Calculated properties

DFT-PBEsol predicts that a neutral H interstitial in RbMnSb in P4/nmm (under -1.5% of biaxial strain in the (001) plane (on the ordered crystal's own axes), 24-atom cell) has a largest shift of a host atom of 0.142 Å. DFT-PBE predicts that Sr$_6$AlGaN$_6$ in P$\bar{6}$, no. 174 (remark: doubtful) has a static dielectric constant of 15.8. rVV10 gives a marcasite-type copper diselenide(100) slab (15.0 Å thick film) a work function of 5.11 eV. WC gives the (11-20) surface of MgCdZn3Se5 in R3m (8.2 Å film) (remark: doubtful: it includes the strain energy of another functional's geometry) a surface energy of 0.34 J/m². As measured, Au (Fm-3m) has a volume of 16.96 Å³/atom (diffraction). EAM (force field) gives gold in I4/mmm, no. 139 a volume of 16.9 Å³ per atom. DFT-PBE predicts that ordered Sn$_{0.5}$Ge$_{0.5}$O$_2$ in I4$_1$md, no. 109 has a formation energy of -1.58 eV per atom. DFT-PBE gives a P$_\text{C}$ center in HfTiC in R3m, no. 160 (25% P doping, +0.5% biaxial strain in the (0001) plane) a lattice constant a of 3.215 Å, a lattice constant c of 15.36 Å, a mean distance from the doped site to its 6 nearest neighbours of 2.395 Å and a change in volume per atom of 2.252 %. DFT (LDA) gives Ga3Sc2AlPN5 in P3 (remark: doubtful: it includes the strain energy of another functional's geometry) an energy of mixing from Ga3Sc2AlN6 and Ga3Sc2AlP6 in the P31m structure of -17.93 meV/atom. WC predicts that a NaSrAs(10$\bar{1}$0) slab in P$\bar{6}$2m, no. 189 (20.2 Å thick film) has an electron affinity of 1.46 eV. DFT-PBEsol predicts that ordered Ta$_{0.75}$Nb$_{0.25}$P in C2, no. 5 has a volume of 15.5 Å³ per atom. DFT (r2SCAN) gives a v$_\text{Si}^{×}$ center in HfSiC$_2$ in R3m, no. 160 (cell size N$_{atoms}$ = 28) a net spin moment of the cell of 2.049 μB and a largest spin moment on one atom of 0.281 μB. TPSS predicts that an ordered Mg$_{0.75}$Zn$_{0.25}$O(11$\bar{2}$0) slab in P3m1, no. 156 (8.0 Å thick film) has an electron affinity of 2.75 eV. HSE06@PBE predicts that a β-zinc diphosphide(001) slab in P2$_1$/c, no. 14 (11.2 Å thick film) has an electron affinity of 4.74 eV. DFT-PBE predicts that In$_2$ScAlO$_6$ in Cm, no. 8 has a formation energy of -2.30 eV per atom. PET-OMat-S (machine-learned potential) predicts that HfNb$_3$Ti$_2$C$_6$ in C2/m, no. 12 has a bulk modulus of 260 GPa. revTPSS predicts that Ni$_4$TiSi$_3$ in R3, no. 146 has a density of states within about 0.4 eV of the Fermi level of 0.589 states/eV per atom. DFT (LDA) gives a PdNi(100) slab in C2/m, no. 12 (4.3 Å thick film) a density of states within about 0.2 eV of the Fermi level of 1.799 states/eV per atom, a spin polarisation near the Fermi level of -77.89 % and a largest spin moment on one atom of 0.879 μB. PET-MAD-S 1.6 (machine-learned potential) gives ordered Ta$_{0.25}$Nb$_{0.75}$S$_2$ in Cmmm, no. 65 a volume of 20.3 Å³ per atom. PET-MAD-S 1.6 (machine-learned potential) predicts that a TaNbCN(010) slab in Cm, no. 8 (6.0 Å thick film) has a surface energy of 3.25 J/m². DFT-PBE predicts that the (010) surface of FeCoNi in Imm2 (5.3 Å film) (remark: doubtful: it includes the strain energy of another functional's geometry) has a surface energy of 2.75 J/m². PBE0@PBE predicts that an ordered Mg$_{0.5}$Zn$_{0.5}$O(11$\bar{2}$0) slab in P3m1, no. 156 (9.8 Å thick film) has an ionization potential of 7.62 eV. DFT-PBE gives ordered Na$_{0.75}$Li$_{0.25}$H in Pm$\bar{3}$m, no. 221 a mean electron effective mass of 0.65 electron masses. r²SCAN+rVV10 gives Cd2Bi2S4IBr in Cm (remark: doubtful: it includes the strain energy of another functional's geometry) a formation energy of -0.76 eV per atom. In experiments on MgZn2O3 (alloy, P63mc), the band gap is 3.99 eV (film, optical transmission). DFT (LDA) predicts that a v$_\text{O}^{×}$ center (site 1 of 4) in MgZn$_2$O$_3$ in R3, no. 146 (cell size N$_{atoms}$ = 24) has a calculated widest gap near the Fermi level of 1.621 eV and a calculated gap between filled and empty levels of 1.621 eV. r²SCAN+D3(BJ) gives BiSbSe$_2$Te in R3m, no. 160 a hole mass (harmonic mean over directions) of 0.120 m_e. SevenNet-l3i5 (machine-learned potential) predicts that TiCr$_3$Fe$_4$S$_8$ in P$\bar{3}$m1, no. 164 (remark: not the ground state; doubtful: it relaxed to a cell whose proportions differ from the given one's by over 8%) has a formation energy of -0.48 eV per atom. SevenNet-l3i5+D3(BJ) (machine-learned potential) gives In$_3$GaSe$_3$S in Pm, no. 6 a shear modulus (Hill average) of 12.09 GPa, a Young's modulus (Hill average) of 32.00 GPa and a Poisson's ratio (Hill average) of 0.324. PBE0@PBE gives a Ga$_3$PAs$_2$(100) slab in Imm2, no. 44 (8.0 Å thick film) a calculated smallest direct gap of 2.686 eV. DFT-PBE predicts that a zincblende beryllium telluride(110) slab (17.8 Å thick film) has an ionization potential of 5.18 eV. PBE+D3(BJ) predicts that an ultrathin sheet of SnPtSe$_4$ in P2/m, no. 10 (thickness 1 layer) has an electron affinity of 4.62 eV. r²SCAN+D3(BJ) gives an ultrathin sheet of beta-zirconium nitride chloride (thickness 1 layer) a hole mass (harmonic mean over directions) of 2.220 m_e. DFT-PBEsol gives an Ag$_3$Zn(111) slab in Pm$\bar{3}$m, no. 221 (4.6 Å thick film) a density of states within about 0.2 eV of the Fermi level of 0.334 states/eV per atom.